When CFTSe (I-42m) ((001) biaxial strain, ε = +0.5%) is calculated with SevenNet-l3i5 (machine-learned potential), the ΔE vs. the undeformed cell is 0.216 meV per atom and the half-trace of the in-plane stress tensor (compression negative) is 0.290 GPa.
We ran DFT (PBE) on WSO6 (P4/mmm) and found that its volume is 12 Å³ per atom.
We ran HSE06 hybrid DFT on MnZn3SeTe3 (Amm2) (at p = 4 GPa) and found that its calculated band gap is 1.7 eV.
When Ga2AlBN4 (Cm) (at p = 1.5 GPa) is calculated with rVV10 (remark: doubtful), the hole effective mass (harmonic mean over directions) is 0.705 m₀.
We ran r2SCAN meta-GGA on Hf3C2N (C2/m) ((010) biaxial strain, ε = +2.25%) and found that its mean density of states in a window of roughly ±0.4 eV centred on E_F is 0.183 states/eV per atom and its half-trace of the in-plane stress tensor (compression negative) is 12.66 GPa.
When R8 Ge (R-3) (+2% biaxial strain in the (0001) plane) is calculated with PET-OMAD-S (machine-learned potential), the ΔE vs. the undeformed cell is 5.889 meV per atom and the half-trace of the in-plane stress tensor (compression negative) is 2.230 GPa.
When AlB5P6 (Amm2) is calculated with GFN1-xTB (tight binding), the volume is 18 Å³ per atom.
When B35 iron germanide is calculated with DFT (PBEsol), the net magnetization is 0.6 μB/atom. Experiment gives FeGe (cubic B20, P213) a saturation moment per atom of 0.5 μB.